Computed values

formula, space group, case, theory, remark, formation enthalpy [eV per atom], experimental value
IrLiSe2, P-3m1, -, RPA@r2SCAN, -, -0.74, -
PbHf2Ca3O9, P-3m1, -, DFT (PBEsol), -, -2.69, -
TaVCB, P-6m2, -, BEEF-vdW, -, -0.17, -
TiAg2Na2Se4, C222, -, DFT (PBEsol), -, -0.76, -
ordered ZrS0.25Te1.75, P3m1, -, r2SCAN+rVV10, -, -1.03, -
Li6SbAs, P4/nmm, 2 + 2 superlattice, rMS-RPBEl, -, -0.65, -
Ta3HfCN3, Pm-3m, -, DFT (PBEsol), -, -1.21, -
AlCs2H5, P4/mmm, -, DFT (PBEsol), -, -0.28, -
MnP2, P6/mmm, -, DFT-LDA, not the ground state; doubtful: it relaxed to a cell whose proportions differ from the given one's by over 8%, 0.46, -
CdMg2Se3, Cc, -, r2SCAN meta-GGA, -, -1.23, -
Cd2Sn2AsP2Sb, C2, -, DFT (PBEsol), -, -0.04, -
CdHg2Be2Te5, R3m, -, PET-OMAD-S (machine-learned potential), -, -0.18, -
Cr4N, Cmmm, -, TPSS, -, -0.06, -
FeAsO4 (ferric arsenate), I4_1md, -, HSE06 hybrid DFT, "doubtful: the run may have ended in a false, metastable or unconverged electronic or spin state", -1.28, "FeAsO4 (P21/c): formation enthalpy -899 kJ/mol (298.15 K, calorimetry)"
Rb2TiCl4Br2, I4/mmm, -, PET-MAD-S 1.6+D3(BJ) (machine-learned potential), -, -2.10, -
Sn2YCd, P4/mmm, -, SCAN, -, -0.52, -
Sc2Te, P-3m1, -, DFT (PBEsol), -, -0.63, -
Ni3Sn, P63/mmc, -, AM05, -, -0.25, formation enthalpy -97.3 kJ/mol (298 K)
Ra2ZnTeO6, Fm-3m, -, HSE06 hybrid DFT, -, -1.92, -
GeCl2 (germanium dichloride), Pnma, -, DFT-LDA, -, -0.91, -
TiScNO2, I2_12_12_1, -, r2SCAN+rVV10, -, -2.92, -
Al4N3As, Pmm2, -, SCAN, doubtful: it includes the strain energy of another functional's geometry, -1.14, -
ordered K0.5Na1.5S2O5, Pm, -, MACE-MPA-0 (machine-learned potential), doubtful: it relaxed to a cell whose proportions differ from the given one's by over 8%, -1.65, -
YNbO4, Cmmm, -, RPA@r2SCAN, -, -3.21, -